According to PBE, TaNb3P4 (space group Pmmm) has a density of electronic states g(E) within roughly 0.2 eV on either side of the Fermi level of 0.693 states/eV per atom.

According to PBEsol, Mg2Cd2SeTe3 (space group Cm) (+1.6% [001] uniaxial strain) has an E_strained − E_unstrained of 0.846 meV/atom and a σ_uniaxial (tensile > 0) of 0.581 GPa.

At the PBEsol level, Rb2PbCl6 (space group Fm-3m) shows a volume of 29.4 Å³ per atom. Measurements on it find a volume of 29.43 Å³/atom (diffraction).

At the PBEsol level, rutile SnO2 shows an elastic constant C44 of 90.94 GPa and a Poisson's ratio from the Hill-averaged bulk and shear moduli of 0.300. Measurements on it find a C44 of 103 GPa (single crystal, ultrasonic pulse superposition) and a Poisson's ratio of 0.29 (single crystal, Voigt-Reuss-Hill average of ultrasonic elastic constants).